Crystal & Space group & Case & observed & Functional & Remark & Result \\
\hline
rutile TiO2 & P42/mnm & +1.5% uniaxial strain along [001] & - & Buckingham (force field) & - & ΔE vs. the undeformed cell 2.549 meV atom⁻¹; applied uniaxial stress (σ > 0 for tension) 5.363 GPa \\
AsClFe$_2$ & - & 2D sheet, uniaxially strained by +0.8% along a shortest lattice vector & - & PBE & - & calculated E$_{gap}$ 0.0 eV \\
LiMgSn & F-43m & - & - & PBE & - & average volume per atom 22 Å3/atom \\
ScGaAl2O6 & R3 & +4.5% biaxial strain in the (0001) plane & - & PBE & - & lattice parameter along the a axis 5.226 angstrom; c 13.30 angstrom; density 4.192 g/cm^3; average nearest-neighbor distance 1.974 angstrom; minimum distance from Ga to its nearest neighbors 1.992 angstrom; d$_{max}$ from Ga to its first coordination shell 2.196 angstrom \\
KNbO3 & Pm-3m & - & - & BLYP & - & calculated min. direct gap 2.075 eV \\
In3YAl2N6 & Cm & - & - & PBE & - & electron band mass 0.15 mₑ \\
cubic Na$_3$SbSe$_4$ & I-43m & -1% biaxial strain parallel to (001) & - & PBEsol & - & density 4.188 g/cm^3; average nearest-neighbor distance 2.701 angstrom; minimum distance from Sb to its nearest neighbors 2.500 angstrom; d$_{max}$ from Sb to its first coordination shell 2.500 angstrom; ε$_⊥$ (normal to the (001) plane) 0.886 % \\
NbO$_8$V$_2$W & Cmm2 & - & - & PBEsol & - & formation energy -2.4 eV per atom \\
BiLaO$_6$Sr$_2$ & P4/mmm & - & - & MACE-MPA-0 (machine-learned potential) & - & softest optical mode frequency at q = 0 (negative if unstable) -144.1 cm⁻¹ \\
AgAlCu$_2$ & P3m1 & - & - & SevenNet-l3i5 (machine-learned potential) & without LO-TO splitting & ω$_{max}$(Γ) 263 cm⁻¹ \\
ZrTiSi4 & F222 & +1.2% uniaxial strain along [100] & - & PET-OMat-S (machine-learned potential) & - & average volume per atom 16 Å3/atom \\
Rb5PI2 & P4/mmm & at 0.5 GPa & - & PBE+D3 & - & average volume per atom 51 Å3/atom \\
Mo$_2$S$_4$Se$_2$W & Cm & uniaxial strain ε = -0.75% along [010] & - & PBE+D3(BJ) & - & calculated min. direct gap 1.445 eV \\
BaPbZr2O6 & I4mm & +0.5% uniaxial strain along [100] & - & PBEsol & - & ΔE vs. the undeformed cell 0.189 meV atom⁻¹; applied uniaxial stress (σ > 0 for tension) 1.012 GPa \\
HfZrS4 & - & sheet, +2% uniaxial strain in its plane, at right angles to a shortest lattice vector & - & GLLB-SC & - & hole effective mass (harmonic mean over directions) 0.316 mₑ \\
ZrSiO4 & F-43m & - & ZrSiO4 (I41/amd): volume 10.97 Å³/atom (diffraction) & LDA & - & average volume per atom 23 Å3/atom \\
GeO$_8$Zr$_3$ & Pmm2 & - & GeO8Zr3 (I-42m): volume 10.91 Å³/atom (diffraction) & PBEsol & - & average volume per atom 11 Å3/atom \\
HfN$_5$Zr$_4$ & C2/m & - & - & PBE & doubtful: it includes the strain energy of another functional's geometry & formation energy -1.8 eV per atom \\
Ga2SeS & Pmn21 & - & - & HSE06@PBE & - & calculated min. direct gap 2.213 eV \\
GeSi & P-6m2 & -0.5% biaxial strain parallel to (10-10) & Si0.5Ge0.5 (diamond-type random alloy, Fd-3m): highest zone-centre phonon 490 cm⁻¹ (film, 300 K, Raman scattering) & GFN1-xTB (tight binding) & without LO-TO splitting & ω$_{max}$(Γ) 387 cm⁻¹ \\
B20 CoGe & P2$_1$3 & at 10 gigapascals & CoGe (P213) at ambient pressure: band gap 0 eV (metallic, no gap) & HSE03 & - & calculated E$_{gap}$ 0.0 eV \\
AuCuIn$_4$ & I422 & - & - & PET-OMat-S (machine-learned potential) & - & Voigt–Reuss–Hill shear modulus 4.40 GPa; VRH Young's modulus 12.88 GPa; elastic tensor component C$_{11}$ 75.03 GPa; elastic tensor component C$_{12}$ 47.80 GPa; elastic tensor component C$_{13}$ 58.00 GPa; elastic tensor component C$_{33}$ 79.54 GPa \\
BaCOSn & P3m1 & - & - & PBE & - & average volume per atom 22 Å3/atom \\
GaGeV$_6$ & Pm-3 & - & - & PBEsol & - & density 7.030 g/cm^3; average nearest-neighbor distance 2.414 angstrom; lattice parameter along the a axis 4.730 angstrom; mean distance between the gallium site and the 12 closest atoms 2.650 angstrom \\